Calculated properties

At the r2SCAN+D4 level, NaCl-type rubidium chloride shows a volume per atom of 35.8 Å³/atom. In experiments on RbCl (Fm-3m), the volume is 35.60 Å³/atom (diffraction).

At the DFT (LDA) level, ordered Si3.5Ge0.5C3 (#160) (at p = 4 GPa) shows a volume per atom of 11.4 Å³/atom.

According to PBE+D3(BJ), Pt3SSe5 (#156) (-1.5% uniaxial deformation along [11-20]) has a volume per atom of 19.2 Å³/atom.

According to DFT (LDA), ordered PtGe0.5Si0.5 (#26) has a volume per atom of 15.2 Å³/atom.